DFT results

* rhombohedral magnesium metagermanate (MgGeO$_3$) in R32, under 8 GPa: DFT-PBE (remark: without LO-TO splitting) ω$_{max}$(Γ) 713 cm^-1 [lab value: MgGeO3 (R-3) at ambient pressure: highest zone-centre phonon = 722 cm⁻¹ (powder, Raman and infrared spectroscopy)]